Simulation summary

We ran MS2 on SiSn (P6₃mc) (remark: doubtful: it includes the strain energy of another functional's geometry) and found that its E − E(P3m1) is 15.39 meV per atom.

When LiAu₇O₄ (C2/m) is calculated with GGA-PBE, the heat of formation is -0.2 eV/atom.

When CuPt-ordered GaAlAs₂ (R3m) (at 1.5 GPa) is calculated with GFN1-xTB (tight binding), the lowest zone-center optical phonon frequency (negative if imaginary) is 40.06 1/cm.

When IrCo₃GeSi₃ (R3) is calculated with GGA-PBEsol, the G_VRH is 98.53 GPa, the VRH-averaged elastic modulus E is 259.3 GPa, the c11 is 357.6 GPa, the c12 is 166.8 GPa, the c13 is 165.8 GPa and the c33 is 399.7 GPa.

We ran GGA-PBE on ferroelectric sodium nitrite (+2% uniaxial strain along [010], other dimensions held) (remark: without LO-TO splitting) and found that its maximum zone-center phonon frequency (no LO-TO splitting) is 1313 1/cm. In experiments on unstrained NaNO2 (ferroelectric, Imm2), the highest zone-centre phonon is 1320 cm⁻¹ (298 K, nu1 internal mode, A1; only TO frequencies listed).

We ran DFT-LDA on InB₅N₆ (R32) (remark: doubtful: it includes the strain energy of another functional's geometry) and found that its heat of formation is -1.0 eV/atom.

We ran GGA-PBE on ferroelectric LiTaO3 (R3c) (+0.75% uniaxial strain along [11-20]) and found that its lowest zone-center optical phonon frequency (negative if imaginary) is 132.6 1/cm.

When copper disulphide (Pa3̄) (started as Pa-3) is calculated with PBE+D3(BJ), the calculated band-gap energy is 0.0 eV. When it is measured, the band gap is 0 eV (a metal, no gap).

We ran PBE+D3(BJ) on InGa₃Se₃S (P3m1) (+1.5% uniaxial strain along [1-100]) and found that its average transverse strain is -0.373 %.

We ran EAM (force field) on B2 NiAl (Pm-3m) (-1.6% biaxial strain in the (111) plane) (remark: without LO-TO splitting) and found that its maximum zone-center phonon frequency (no LO-TO splitting) is 347 1/cm.

We ran PW91 on Sn₃Si₅ (C2/c) and found that its harmonic average of the effective mass of holes over crystal directions is 0.158 m0.

We ran PET-OMat-S (machine-learned potential) on NaAuH₂O₂ (Pm) (at 12 GPa) (remark: doubtful: it relaxed to a cell whose proportions differ from the given one's by over 8%) and found that its average volume per atom is 9 A^3/atom.

When W₂MoO₉ (Cmmm) (+3% biaxial strain in the (001) plane) is calculated with PET-OMat-S (machine-learned potential), the strain energy is 34.99 meV per atom and the mean in-plane stress σ∥ (positive = tensile) is 11.36 GPa.

When Fe₅CuSe₆ (R3̄) (+1% biaxial strain in the (0001) plane) is calculated with GGA-PBE, the strain component in the direction normal to (0001) is -0.452 %.

We ran GGA-PBE on Sc2AlInN4 (Pmm2) and found that its CBM effective mass is 0.56 m0.

When Ag₂TaAsO₆ (R3̄) is calculated with GGA-PBE (remark: without LO-TO splitting), the maximum zone-center phonon frequency (no LO-TO splitting) is 808 1/cm.

When elemental iron (Im3̄m) (-1.6% biaxial strain in the (001) plane) is calculated with r²SCAN, the density of electronic states g(E) within roughly 0.2 eV on either side of the Fermi level is 0.847 states/eV per atom, the mean Fermi velocity ⟨vF⟩ is 4.071 10⁵ m/s, the spin polarisation in the vicinity of the Fermi level is 19.93 % and the largest local spin magnetic moment μ_spin is 2.351 μB. Experimentally, unstrained Fe (bcc, Im-3m) has an ordered moment of 2.2 μB (for Fe, 0 K, neutron diffraction).

When KTlAl₂Cl₈ (Cmmm) is calculated with vdW-DF-cx, the heat of formation is -1.8 eV/atom.

When Mo₂SSe₂Te (P3m1) is calculated with rSCAN, the calculated minimum direct band gap is 0.850 eV.

When Mg₂ZnO₃ (Immm) is calculated with CHGNet 0.3.0+D3(BJ) (machine-learned potential), the average volume per atom is 10 A^3/atom.

When HAlO₂ (Pa3̄) (started as P213) is calculated with GGA-PBEsol (remark: without LO-TO splitting), the maximum zone-center phonon frequency (no LO-TO splitting) is 1607 1/cm. Experimentally, HAlO2 (boehmite, orthorhombic, Cmc21) has a highest zone-centre phonon of 3290 cm⁻¹ (powder, 300 K, FTIR).

We ran GGA-PBEsol on PtCuOSe (R3m) (-0.5% biaxial strain in the (10-10) plane) and found that its lattice constant c is 20.82 Å, its crystallographic density Dx is 10.50 g cm⁻³, its average nearest-neighbor distance is 2.070 Å, its shortest Cu–X distance (X in the first shell) is 1.985 Å, its distance from Cu to its farthest first-shell neighbor is 1.986 Å and its strain component in the direction normal to (101̄0) is 0.972 %.

When zirconium titanate (I4̄m2) (-1.6% biaxial strain in the (001) plane) is calculated with GGA-PBE, the strain energy is 5.357 meV per atom and the mean in-plane stress σ∥ (positive = tensile) is -3.946 GPa.

When Ga2AlAs2Sb (Cm) is calculated with GGA-PBEsol, the CBM effective mass is 0.03 m0.

When KLaSn₂O₆ (P4/mmm) (started as P4/mmm) is calculated with r²SCAN+rVV10 (remark: doubtful: it includes the strain energy of another functional's geometry), the heat of formation is -2.5 eV/atom.

When C15 ZrMn₂ (Fd3̄m) (no spin) is calculated with r²SCAN (remark: doubtful: it includes the strain energy of another functional's geometry), the energy referenced to the solution from a ferromagnetic initial guess is 209.8 meV per Mn atom.

When MoRuSi (P6̄2m) is calculated with PET-OMat-S (machine-learned potential), the c44 is 96.40 GPa.

When Ti2CrN3 (Immm) is calculated with GGA-PBE, the density of electronic states g(E) within roughly 0.2 eV on either side of the Fermi level is 0.374 states/eV per atom, the spin polarisation in the vicinity of the Fermi level is -19.36 % and the largest local spin magnetic moment μ_spin is 2.191 μB.

When SiSbAsO₇ (P6₃) (+1.6% biaxial strain in the (11-20) plane) is calculated with HSE06@PBE, the calculated band-gap energy is 3.7 eV.

When La₂SSe₂ (P6̄m2) is calculated with DFT-LDA, the average volume per atom is 33 A^3/atom.

When Si₄GeC₃ (Cm) (+1.5% uniaxial strain along [010]) is calculated with MACE-MPA-0 (machine-learned potential), the strain energy is 1.874 meV per atom and the axial stress under uniaxial loading (tensile positive) is 3.084 GPa.

We ran PET-OMAD-S (machine-learned potential) on Al₃In₂P₃Sb₂ (Cm) and found that its heat of formation is -0.2 eV/atom.